Computed values

compound; symmetry; system; expt.; functional; remark; result
monoclinic TiZrGe₂Si₂; C2, #5; -; -; optB86b-vdW; -; DOS within ~0.2 eV of E_F 0.350 states/eV per atom
Hg2SSe; P3m1; -; -; DFT (LDA); -; calculated E_gap 0.00 eV
wurtzite magnesium selenide; -; (112̄0) facet, 6.3 Å film; bulk MgSe (zinc blende, F-43m): band gap 4.05 eV (300 K); optB88-vdW; -; calculated E_gap 2.97 eV
trigonal AuLi₂Mg₃; P3̄m1, #164; (101̄0) facet, 16.1 Å film; -; DFT-PBE; -; work function Φ 2.66 eV
monoclinic AlGa₂As₃; Pm, #6; neutral missing aluminum atom (site 2 of 2), 24-atom cell, from the pure elements; -; PET-OMAD-S+D3(BJ) (machine-learned potential); -; formation enthalpy 3.42 eV
trigonal VTi₂CN₂; P3m1, #156; -; -; SevenNet-l3i5 (machine-learned potential); -; C44 175.9 GPa
WMo3S8; Pm; sheet, 2 layers; -; DFT (LDA); doubtful; ionization potential (IP) 5.53 eV
Mn3Ir; P63/mmc; (10-10) surface, 8.8 Å film; -; PET-OMat-S (machine-learned potential); -; surface energy σ 2.73 J m-2
ZnLi; -; (111)-oriented film, about 11 Å thick; -; DFT-PBE; -; work function Φ 2.81 eV
scheelite SrWO4; I41/a; -; -; MACE-MPA-0 (machine-learned potential); -; volume 15.4 A^3/atom
MgZnO2; P3m1; neutral Zn vacancy (site 1 of 2), 32-atom cell, from the pure elements; -; SevenNet-l3i5 (machine-learned potential); -; formation enthalpy 5.42 eV
V2B3; Cmcm; C substituting for B (site 3 of 3), 16.7% C; -; DFT-PBE; -; "a 3.090 Å; length of lattice vector b 18.10 Å; lattice parameter c 2.937 Å; average nearest-neighbor distance at the 3-coordinate dopant site 1.669 Å; volume change per atom -1.274 %"
trigonal ordered ZnS₀.₅Te₀.₅; P3m1, #156; (112̄0) facet, 8.1 Å film; bulk ZnS0.5Te0.5 (alloy): band gap 2.36 eV; DFT-PBE; -; calculated E_gap 2.01 eV
K2PtCl6-type rubidium hexachlorotellurate(IV); -; (1 1 1) facet, 6.1 Å film; bulk Rb2TeCl6 (Fm-3m): optical gap 2.38 eV (300 K, diffuse reflectance); HSE06@PBE; -; calculated E_gap 3.52 eV
monoclinic Al₇Cu; C2/m, #12; -; -; DFT (r2SCAN); -; DOS within ~0.4 eV of E_F 0.352 states/eV per atom
hexagonal graphite (carbon); -; 2D sheet, 3 layers; C (P63/mmc): work function 4.8 eV (film, 7 layers, Kelvin probe force microscopy in ultra-high vacuum); hybrid DFT (HSE06); -; work function Φ 4.35 eV
monoclinic B₂NAs; C2/m, #12; -; -; DFT-PBEsol; -; volume 10.8 A^3/atom
trigonal lanthanum lutetium oxide (LaLuO₃); P3m1, #156; hafnium-on-lutetium substitution, 1 in 6; undoped LaLuO3 (perovskite, Pnma): optical gap 5.6 eV; DFT-PBE; -; "calculated largest eigenvalue gap in the neighborhood of the Fermi level 2.891 eV; calculated electronic gap between occupied and empty levels 0.458 eV"
monoclinic ordered W₀.₅Mo₀.₅Si₂; P2₁/m, #11; bismuth-on-silicon substitution (next to 3 Mo, 5 Si and 2 W), 12.5% Bi; -; DFT (LDA); -; DOS within ~0.4 eV of E_F 0.253 states/eV per atom
orthorhombic VHfO₄; Cmmm, #65; -; -; DFT (LDA); -; "DOS within ~0.2 eV of E_F 0.615 states/eV per atom; spin polarization near the Fermi level 99.97 %; maximum site-projected spin moment 0.978 μ_B"
TiN; -; (110) film, about 9 Å thick; -; DFT-PBE; -; calculated E_gap 0.00 eV
monoclinic ordered NbAs₀.₂₅P₀.₇₅; C2, #5; oxygen-on-phosphorus substitution (site 2 of 2), 16.7% O; -; rSCAN; -; DOS within ~0.4 eV of E_F 0.332 states/eV per atom
C40 niobium disilicide; -; -; -; DFT (LDA); -; DOS within ~0.2 eV of E_F 0.380 states/eV per atom
PtSn4-type Sn₄Ir; -; (0 0 1) facet, 9.5 Å film; -; r²SCAN+SOC; -; work function Φ 4.36 eV
hexagonal PtMg₂Si; P6₃/mmc, #194; nickel-on-platinum substitution, 1 in 8; -; DFT-PBE; -; DOS within ~0.4 eV of E_F 0.221 states/eV per atom
monoclinic ordered CdS₀.₂Te₀.₈; Cm, #8; antimony-on-cadmium substitution (site 4 of 5), 1 in 15; -; PBE+D3(BJ); doubtful: the moment doesn't fit the electron count, so bands are partly filled on this k-mesh; "total spin moment m_s of the cell 0.778 μ_B; maximum site-projected spin moment 0.181 μ_B"
rhombohedral dibismuth tritelluride; -; 2D sheet, 2 layers; -; rev-vdW-DF2; -; average electron effective mass 0.08 m0
tetragonal TiSnPb₂O₆; P4mm, #99; neutral lithium interstitial defect, 30-atom cell, from the pure elements; -; revPBE; doubtful: it includes the strain energy of another functional's geometry; formation enthalpy 0.51 eV
orthorhombic PtIrGeSi; Pmc2₁, #26; neutral nitrogen interstitial defect, 32-atom cell, from the pure elements; -; DFT-PBE; doubtful: it includes the strain energy of another functional's geometry; formation enthalpy 2.98 eV
Mg4SeTe3; Cm; (010) surface, 11.3 Å film; -; DFT (LDA); -; E_vac − E_CBM 3.58 eV
rhombohedral lanthanum aluminium oxide; -; (112̄0) facet, 8.0 Å film; -; DFT-PBEsol; -; "average nearest-neighbor distance ⟨d_NN⟩ 1.959 Å; geometric slab thickness excluding atomic radii 7.334 Å; closest atom–atom distance 1.821 Å"
tetragonal trisodium orthovanadate (Na₃VO₄); I4̄2m, #121; (1 0 0) facet, 5.0 Å film; -; DFT-PBEsol; -; E_vac − E_CBM 1.76 eV